compound & symmetry & system & method & mean atomic volume [Å^3/atom] & lab value \\
\hline
NbCo2Al & P4/mmm & - & PBEsol & 12.4 & - \\
rorisite (CaFCl) & P4/nmm & at 2 GPa & PET-OMAD-S+D3(BJ) (machine-learned potential) & 15.6 & CaFCl (P4/nmm) at ambient pressure: volume 17.23 Å³/atom (diffraction) \\